Calculated properties

Compound, Space group, Case, measured, Functional, Result
monoclinic ordered Ga0.25Al0.75P, Cc, "substitutional carbon impurity at the phosphorus site (site 2 of 4), 12.5% C-doped", -, DFT (r2SCAN), unit-cell edge length a 13.07 Å; b-axis lattice constant 7.575 Å; cell length c 6.573 Å; mean distance between the dopant and its 4 nearest neighbours 2.017 Å; volume change per atom -6.045 %
ferroelectric LiTaO3, R3c, -, "a = 5.15, c = 13.77 Å (hexagonal, single crystal), density 7450 kg/m³ (single crystal, trigonal 3m)", DFT (PBE), unit-cell edge length a 5.191 Å; cell length c 13.91 Å; theoretical density 7.238 g/cm³; average nearest-neighbor distance 1.956 Å; min. internuclear distance 1.930 Å
orthorhombic chromium trioxide, Ama2, -, "a = 5.743, b = 8.557, c = 4.789 Å (diffraction, on the paper's own axes)", r2SCAN+rVV10, unit-cell edge length a 5.684 Å; b-axis lattice constant 8.256 Å; cell length c 4.683 Å
trigonal Ba2SrTi3O9, P3m1, "substitutional iron impurity at the titanium site (site 3 of 3), substitution level 1/6", -, DFT (PBE), unit-cell edge length a 5.683 Å; cell length c 7.013 Å; mean distance between the dopant and its 3 nearest neighbours 1.869 Å; volume change per atom -0.338 %
InGaAl2O6, R3, "Sc substituting for Ga, 1 in 4", -, DFT (PBE), unit-cell edge length a 5.097 Å; cell length c 13.60 Å; mean distance between the dopant and its 6 nearest neighbours 2.099 Å; volume change per atom 1.240 %
trigonal ordered Cd0.25Zn0.75O, P3m1, -, -, DFT (PBEsol), unit-cell edge length a 3.293 Å; cell length c 10.89 Å
TaTiCN, P4/mmm, -, -, DFT (r2SCAN), unit-cell edge length a 3.082 Å; cell length c 4.377 Å
hexagonal ordered W0.5Mo0.5SeTe, P-6m2, "substitutional bismuth impurity at the tellurium site, 12.5% Bi doping, +1.2% biaxial strain in the (0001) plane", -, PBE+D3(BJ), unit-cell edge length a 3.416 Å; cell length c 13.33 Å; mean distance between the dopant and its 3 nearest neighbours 2.873 Å; volume change per atom 0.790 %
Ba2ZrTiO6, P4mm, "Hf substituting for Ti, 1 in 4", -, DFT (PBEsol), unit-cell edge length a 5.792 Å; cell length c 4.161 Å; mean distance between the dopant and its 5 nearest neighbours 2.051 Å; volume change per atom 1.083 %
tetragonal PdPb2, I4/mcm, -, "a = 6.835, c = 5.821 Å (Fe2B type)", DFT (PBE), unit-cell edge length a 7.017 Å; cell length c 5.940 Å; theoretical density 11.83 g/cm³; average nearest-neighbor distance 3.002 Å; min. internuclear distance 2.970 Å
orthorhombic ordered W0.375Mo0.625, Pmmm, -, -, DFT (PBE), unit-cell edge length a 3.169 Å; b-axis lattice constant 4.485 Å; cell length c 8.976 Å
rhombohedral ordered Sn0.25Si0.25Ge0.5, R3m, -, -, DFT (PBE), unit-cell edge length a 4.175 Å; cell length c 20.50 Å
tetragonal AuNiO2, P-4m2, -, -, DFT (PBEsol), unit-cell edge length a 2.918 Å; cell length c 11.08 Å
tetragonal ordered Hf0.25Zr0.75O2, P-4m2, "substitutional lanthanum impurity at the zirconium site (site 1 of 2), 16.7% La-doped", -, DFT (PBEsol), unit-cell edge length a 3.625 Å; cell length c 10.53 Å; mean distance between the dopant and its 4 nearest neighbours 2.339 Å; volume change per atom 4.598 %
trigonal HfNbN2, P-3m1, -, -, DFT (LDA), unit-cell edge length a 3.019 Å; cell length c 10.83 Å; theoretical density 11.63 g/cm³; average nearest-neighbor distance 2.191 Å; min. internuclear distance 2.185 Å
B1 magnesium oxide, -, "substitutional lithium impurity at the magnesium site, substitution level 1/16", -, DFT (r2SCAN), unit-cell edge length a 4.192 Å; mean distance between the dopant and its 6 nearest neighbours 2.142 Å; volume change per atom -0.198 %
monoclinic ordered Ta0.75Nb0.25As0.75P0.25, C2, "substitutional tungsten impurity at the niobium site, substitution level 1/4", -, DFT (PBE), unit-cell edge length a 4.855 Å; b-axis lattice constant 11.63 Å; cell length c 4.852 Å; mean distance between the dopant and its 6 nearest neighbours 2.589 Å; volume change per atom -0.527 %
tetragonal KSn2Br5, I4/mcm, -, -, DFT (PBE), unit-cell edge length a 8.473 Å; cell length c 15.06 Å
half-Heusler yttrium platinum antimonide, -, "substitutional vanadium impurity at the yttrium site, 25% V-doped", -, DFT (PBE), unit-cell edge length a 6.533 Å; mean distance between the dopant and its 4 nearest neighbours 2.674 Å; volume change per atom -3.673 %
akimotoite (magnesium metasilicate), -, "substitutional lithium impurity at the magnesium site, substitution level 1/8", -, DFT (PBEsol), unit-cell edge length a 4.740 Å; cell length c 13.61 Å; mean distance between the dopant and its 6 nearest neighbours 2.144 Å; volume change per atom -0.065 %
4H-barium ruthenate, -, "substitutional indium impurity at the ruthenium site, substitution level 1/8", -, DFT (PBEsol), unit-cell edge length a 5.707 Å; cell length c 9.564 Å; mean distance between the dopant and its 6 nearest neighbours 2.137 Å; volume change per atom 2.486 %
trigonal Si3CGe2, P3m1, -, -, DFT (PBEsol), unit-cell edge length a 3.645 Å; cell length c 9.112 Å; theoretical density 3.826 g/cm³; average nearest-neighbor distance 2.152 Å; min. internuclear distance 1.904 Å
orthorhombic KMgP, Cmme, "substitutional barium impurity at the potassium site, biaxially strained by -4.5% in the ordered crystal's own (110) plane, 1 out of 8", -, DFT (PBEsol), unit-cell edge length a 5.970 Å; b-axis lattice constant 6.403 Å; cell length c 7.185 Å; mean distance between the dopant and its 14 nearest neighbours 3.500 Å; volume change per atom 0.288 %
InGa2Al3N6, P3m1, -, -, DFT (PBE), unit-cell edge length a 3.223 Å; cell length c 15.82 Å